Computed values

Calculations on A15 Zr3Sn with DFT-PBE yield a density of states within about 0.2 eV of the Fermi level of 1.433 states/eV per atom.
Experiment gives CuScO2 (R-3m) a = 3.216, c = 17.089 Å (diffraction). Calculations on delafossite copper scandium oxide (space group R-3m) with DFT-PBEsol yield a lattice constant a of 3.207 Å, a lattice constant c of 16.98 Å, a density of 4.627 g/cm³, a mean distance to the nearest neighbour of 1.891 Å and a mean distance from Sc to its 6 nearest neighbours of 2.111 Å.
Calculations on Ba2N (space group R-3m) (at 1 GPa) with DFT-PBEsol yield a resistivity times mean free path, ρλ (in the basal plane) of 20.75 10⁻¹⁶ Ω m² and a resistivity times mean free path, ρλ (along c) of 63.25 10⁻¹⁶ Ω m².
With DFT-PBE, we obtain for Li4SeS (space group P4/mmm) a volume of 17 Å³/atom.
With DFT (LDA), we obtain for Li2CP2 (space group I4/mmm) a formation energy of 0.1 eV/atom.
With PBEsol+D3(BJ), we obtain for GePbC2 (space group P-4m2) a hole mass (harmonic mean over directions) of 0.150 m_e.
Calculations on sinoite (disilicon dinitride oxide) (at 1.5 gigapascals) with PET-OMat-S (machine-learned potential) yield a mean lattice thermal conductivity at 300 K of 69.23 W/(m K) and a mean lattice thermal conductivity at 300 K with a single isotope of each element of 70.25 W/(m K).
With DFT-PBEsol, we obtain for Al4SbAs3 (space group P-43m) a formation energy of -0.3 eV/atom.
With WC, we obtain for TiAl3 (titanium trialuminide) (space group Cmmm) (at the lattice parameters of CuAl3) a density of states within about 0.2 eV of the Fermi level of 0.515 states/eV per atom and a mean Fermi velocity of 4.754 10⁵ m/s.
Calculations on TaNbCo6 (space group P-6m2) with PET-OMat-S (machine-learned potential) yield a formation energy of -0.2 eV/atom.
With DFT-r2SCAN, we obtain for fcc elemental silver (-3% (001) biaxial strain) (remark: doubtful) an energy relative to the unstrained cell of 7.268 meV/atom.
With DFT-PBEsol, we obtain for famatinite (Cu3SbS4) (shear strain of +1.5% between the [110] and [001] directions) a mean distance to the nearest neighbour of 2.284 Å, a shortest distance from Cu to its first shell of neighbours of 2.258 Å and a longest distance from Cu to its first shell of neighbours of 2.266 Å.
In the lab, SiC (3C, F-43m) at ambient pressure shows a hole mass of 0.45 m_e. With GFN1-xTB (tight binding), we obtain for zinc-blende carborundum (at 9 gigapascals) a hole mass (harmonic mean over directions) of 0.730 m_e.
As measured, RbCl (Fm-3m) has a shear modulus of 7.75 GPa (rock salt, 298 K, Hill average of single-crystal elastic constants, ultrasonic pulse), a Young's modulus of 21 GPa (cubic, polycrystal, 293 K), a C11 of 36.1 GPa (single crystal, 300 K), a C12 of 6.2 GPa (rock salt, single crystal) and a C44 of 4.78 GPa (300 K). With PET-OMAD-S (machine-learned potential), we obtain for rock-salt rubidium chloride (space group Fm-3m) a shear modulus (Hill average) of 8.41 GPa, a Young's modulus (Hill average) of 21.54 GPa, an elastic constant C11 of 37.85 GPa, an elastic constant C12 of 5.57 GPa, an elastic constant C44 of 5.27 GPa and a highest zone-centre vibration of the computed cell of 120.7 cm⁻¹.
In experiments on unstrained TiO2 (anatase, I41/amd), the electron mass is 1 m_e (single crystal). With GFN1-xTB (tight binding), we obtain for anatase titania (-1% (001) biaxial strain) (remark: doubtful) an electron effective mass of 1.01 m_e.
In the lab, ZnTe (zinc blende, F-43m) shows a highest zone-centre phonon of 177 cm⁻¹ (single crystal, 300 K, off-resonance Raman). Calculations on wurtzite zinc telluride (space group P6_3mc) with PET-OMAD-S (machine-learned potential) (remark: without LO-TO splitting) yield a highest zone-center phonon of 185 cm-1.
Calculations on Ta2VNbC2 (space group P3m1) with MACE-MPA-0 (machine-learned potential) yield a shear modulus (Hill average) of 110.5 GPa, a Young's modulus (Hill average) of 290.4 GPa, an elastic constant C11 of 451.3 GPa, an elastic constant C12 of 165.6 GPa, an elastic constant C13 of 161.9 GPa and an elastic constant C33 of 459.7 GPa.
With DFT-PBEsol, we obtain for InAlO3 (space group R3m) (-1% biaxial strain in the (0001) plane) (remark: without LO-TO splitting) a highest zone-center phonon of 648 cm-1.
With PET-OMAD-S (machine-learned potential), we obtain for RbInSe2 (space group R-3m) a lowest optical phonon at the zone centre (negative if imaginary) of 63.95 cm⁻¹.
In the lab, F2Pb (Fm-3m) shows a formation enthalpy of -676.13 kJ/mol (beta). Calculations on beta-F2Pb with WC yield a formation energy of -2.5 eV/atom.
Calculations on Ga2AlN3 (space group P3m1) with PET-OMAD-S (machine-learned potential) yield an elastic constant C44 of 89.53 GPa, a Poisson's ratio (Hill average) of 0.264, a Vickers hardness (empirical estimate) of 15.70 GPa, a longitudinal speed of sound in a polycrystal of 7.892 km/s, a transverse speed of sound in a polycrystal of 4.470 km/s and an elastic Debye temperature of 663.7 K.
With DFT-r2SCAN, we obtain for B2NP (space group P3m1) (-0.75% (0001) biaxial strain) a computed band gap of 0.3 eV.
Measurements on unstrained CdF2 (Fm-3m) find an electron mass of 0.4 m_e. Calculations on fluorite CdF2 (space group Fm-3m) (on the lattice of CaF2) with GLLB-SC yield an electron effective mass of 0.48 m_e.
Calculations on PtAlCu2 (space group I-4m2) with DFT-PBEsol yield a density of states within about 0.2 eV of the Fermi level of 0.329 states/eV per atom, a mean Fermi velocity of 7.886 10⁵ m/s, a shear modulus (Hill average) of 58.03 GPa, a Young's modulus (Hill average) of 157.8 GPa, an elastic constant C11 of 229.6 GPa and an elastic constant C12 of 156.8 GPa.
Experimentally, unstrained GaN (P63mc) has a highest zone-centre phonon of 692 cm⁻¹ (300 K, inelastic x-ray scattering). Calculations on wurtzite gallium(III) nitride (space group P6_3mc) (-0.8% (11-20) biaxial strain) with DFT-PBEsol (remark: without LO-TO splitting) yield a highest zone-center phonon of 692 cm-1.
Calculations on K3NaBr4 (space group Pm-3m) with DFT-PBEsol yield a bulk modulus of 17 GPa.
Calculations on K2PtBr4 (potassium tetrabromoplatinate) (space group P4/mmm) (+2% (001) biaxial strain) with DFT-r2SCAN yield a strain normal to the (001) plane of -1.169 %.
Calculations on MgZn2O3 (space group P3m1) (uniaxial [0001] strain of +1.5%) with SevenNet-0 (machine-learned potential) yield a volume of 12 Å³/atom.
Calculations on LaScInN3 (space group I4mm) with PET-MAD-S 1.6 (machine-learned potential) yield an elastic constant C44 of 62.57 GPa, a Poisson's ratio (Hill average) of 0.283, a longitudinal speed of sound in a polycrystal of 5.901 km/s, a transverse speed of sound in a polycrystal of 3.245 km/s and an elastic Debye temperature of 441.9 K.
With DFT-r2SCAN, we obtain for HgZnAs (space group F-43m) a volume of 23 Å³/atom.
Calculations on LaAuSn (space group P6_3mc) with DFT-r2SCAN (remark: doubtful) yield a density of states within about 0.2 eV of the Fermi level of 0.132 states/eV per atom.
With DFT-PBE, we obtain for VNbCS (space group R3m) a formation energy of -0.7 eV/atom.